Simulation summary

| Crystal | Symmetry | Case | Method | Remark | Result | experiment |
|---|---|---|---|---|---|---|
| CaNi4O8 | R-3m, no. 166 | - | rev-vdW-DF2 | - | magnetic moment per atom 0.1 μB per atom | - |
| Ti6InGaN2 | Fm-3m, no. 225 | - | PET-OMAD-S (machine-learned potential) | - | VRH shear modulus G 46.83 GPa; Hill Young's modulus EH 127.3 GPa; ω_max(Γ) of the simulation cell 642.9 1/cm; Hill-averaged Poisson ratio 0.359; polycrystalline longitudinal sound velocity 5.963 km s⁻¹; polycrystalline transverse sound velocity 2.797 km s⁻¹ | - |
| CsRb2As | Fm-3m | - | GGA-PBEsol | - | calculated band-gap energy 0.7 eV | - |
| HfZr2SiC4 | P3m1 | -0.75% biaxial strain in the (11-20) plane | GGA-PBEsol | without LO-TO splitting | top zone-centre optical mode 758 1/cm | - |
| ZnTa2O6 | C2, no. 5 | - | r²SCAN | - | direction-averaged hole mass mh (harmonic mean) 2.008 m₀; VRH shear modulus G 56.99 GPa; Hill Young's modulus EH 146.9 GPa; ω_max(Γ) of the simulation cell 887.7 1/cm; Hill-averaged Poisson ratio 0.288; polycrystalline longitudinal sound velocity 4.962 km s⁻¹ | - |
| Ge4SSeTe2 | Pm, no. 6 | - | r2SCAN+rVV10 | - | lowest q = 0 optical phonon frequency ν_opt (minus sign if imaginary) 29.17 1/cm | - |
| double perovskite Ba2LuBiO6 | - | - | r²SCAN | - | lowest q = 0 optical phonon frequency ν_opt (minus sign if imaginary) -85.69 1/cm; ⟨ε∞⟩ 4.566; long-wavelength index of refraction (isotropic average) 2.137; extraordinary minus ordinary refractive index 0.000 | - |
| moganite (SiO2) | - | - | r²SCAN | without LO-TO splitting | top zone-centre optical mode 1201 1/cm | SiO2 (P42/mnm): highest zone-centre phonon = 966.2 cm⁻¹ (Raman) |
| MoTi3C2Si2 | Pmm2 | - | r²SCAN | - | E_f -0.3 eV per atom | - |
| TiZrSn2Sb2 | P4mm, no. 99 | - | r²SCAN | - | density of states within about 0.2 eV of the Fermi energy 0.456 states/eV per atom | - |
| MgCu4Sn | F-43m | -1% biaxial strain in the (001) plane | PET-OMAD-S (machine-learned potential) | without LO-TO splitting | top zone-centre optical mode 316 1/cm | - |
| rock salt CdS | Fm-3m, no. 225 | - | r²SCAN | - | unit-cell parameter a 5.453 Å; ρ 5.917 g/cc; ⟨dNN⟩ 2.727 Å; mean separation ⟨d⟩ between cadmium and its 6 closest neighbors 2.727 Å | a = 5.464 Å (powder); CdS (phase not stated): density = 4.82 g/cm³ (single crystal, hexagonal, class 6mm) |
| Cs2Be2Br3Cl3 | P1, no. 1 | - | PET-OMat-S (machine-learned potential) | - | polycrystalline transverse sound velocity 1.034 km s⁻¹; θD from the mean sound velocity 106.0 K | - |
| Tl2BiOF5 | I4mm, no. 107 | on the lattice of Cs2BiOF5 | PBE0 | - | calculated band-gap energy 4.7 eV | - |
| Sc2GaAlN4 | C2/m | at 4 GPa | r²SCAN | - | volume 10 Å³/atom | - |
| Zr2CoIr3In2 | C222, no. 21 | - | PBEsol+DMFT | - | long-time d-shell moment in the paramagnet (maximum over sites) 0.410 μ_B; largest instantaneous d-shell magnetic moment 1.487 μ_B; quasiparticle mass enhancement 1.381 | - |